orthorhombic ScBO3 (space group Pmmn) by MACE-MPA-0 (machine-learned potential) (remark: without LO-TO splitting) => top optical phonon 1405 cm⁻¹
tetragonal ordered Ge0.25Si0.75 (space group P-4m2) by GFN1-xTB (tight binding) (remark: without LO-TO splitting) => top optical phonon 436 cm⁻¹ [measured: Ge0.25Si0.75 (diamond-type random alloy, Fd-3m): highest zone-centre phonon = 502 cm⁻¹ (film, 300 K, Raman scattering)]
orthorhombic VTaSi4 (space group Amm2) by SevenNet-l3i5 (machine-learned potential) (remark: without LO-TO splitting) => top optical phonon 454 cm⁻¹
In4SbP3 (space group P-43m), +1.6% biaxial strain in the (001) plane by LDA (remark: without LO-TO splitting) => top optical phonon 299 cm⁻¹